Simulation summary

formula & symmetry & case & experiment & method & result \\
\hline
Ba₂In₄Pt₃Rh & P4̄m2 & - & - & DFT-r2SCAN & plasma frequency 3.83 eV; rms Fermi velocity 5.06 ×10⁵ m/s; resistivity times mean free path 18.1 ×10⁻¹⁶ Ω m²; lowest plasma frequency 2.79 eV; highest plasma frequency 4.25 eV; resistivity times mean free path along best axis 14.2 ×10⁻¹⁶ Ω m² \\
Y3Ag3Zn2 & P-62m & - & - & DFT-r2SCAN & field gradient Vzz (Y) 5.12 ×10²¹ V/m²; field gradient's asymmetry (Y) 0.21; field gradient Vzz (Ag) 14.9 ×10²¹ V/m²; field gradient's asymmetry (Ag) 0.01; field gradient Vzz (Zn) 1.02 ×10²¹ V/m²; field gradient's asymmetry (Zn) 0.00 \\
Ga₂RuSc₄Zn & R3̄m & - & - & DFT-r2SCAN & interband ε2 (3 eV) 17; interband ε2 (5 eV) 8.5 \\
B₃Si₃W₁₀ & Fmm2 & - & - & DFT-r2SCAN & nearest neighbours (B–B) 2.14 Å; nearest neighbours (Si–B) 2.28 Å; nearest neighbours (W–B) 2.33 Å; nearest neighbours (W–Si) 2.46 Å \\
CuMoO₆Te & P2₁2₁2 & - & - & r2SCAN+rVV10 & elastic constant (C11) 177 GPa; elastic constant (C12) 74.8 GPa; elastic constant (C13) 38.2 GPa; elastic constant (C22) 134 GPa; elastic constant (C23) 16.4 GPa; elastic constant (C33) 86.8 GPa \\
C₇H₁₃NO₈ & P2₁ & - & - & r2SCAN+rVV10 & energy of formation -0.7 eV/atom \\
Ba₃Ga₂Sb₄ & C2/c & antimony-121 Mössbauer spectra & - & r2SCAN+rVV10 & mean isomer shift against InSb 0.63 mm/s \\
HgKSnTe₄Tl & I222 & - & - & r2SCAN+rVV10 & energy of formation -0.5 eV/atom \\
Ag₅Br₆ & C2/m & - & - & r2SCAN+rVV10 & interband ε2 (0.5 eV) 19; interband ε2 (0.75 eV) 3.1; interband ε2 (1 eV) 0.85; interband ε2 (1.25 eV) 0.28; interband ε2 (1.5 eV) 0.13; interband ε2 (2 eV) 0.06 \\
Bi₂Ca & Cmcm & - & band gap = 0 eV (a metal, no gap) & r2SCAN+rVV10 & theoretical band gap with spin-orbit coupling 0.00 eV \\
AlCsPbTe₃ & Cmcm & - & - & r2SCAN+rVV10 & theoretical band gap 1.0 eV \\
Ga₁₂Sc₃Ti & P4/mmm & - & - & DFT-r2SCAN & resistivity times mean free path along worst axis 13.6 ×10⁻¹⁶ Ω m² \\
Ag₂F₈NaSn & P2/m & - & - & r2SCAN+rVV10 & mean Bader basin volume (Na) 8.8 Å³; mean Bader basin volume (Ag) 17.5 Å³; mean Bader basin volume (Sn) 9.3 Å³; mean Bader basin volume (F) 15.1 Å³ \\
Ag₂Be₂F₇Na & R32 & - & - & DFT-r2SCAN & energy of formation -2.6 eV/atom \\
NiZr₃ & Pnma & - & - & DFT-r2SCAN & resistivity times mean free path along worst axis 54.0 ×10⁻¹⁶ Ω m² \\
Al₁₃Fe₂ & P1̄ & - & - & DFT-r2SCAN & mean Bader basin volume (Fe) 19.4 Å³; mean Bader basin volume (Al) 14.2 Å³ \\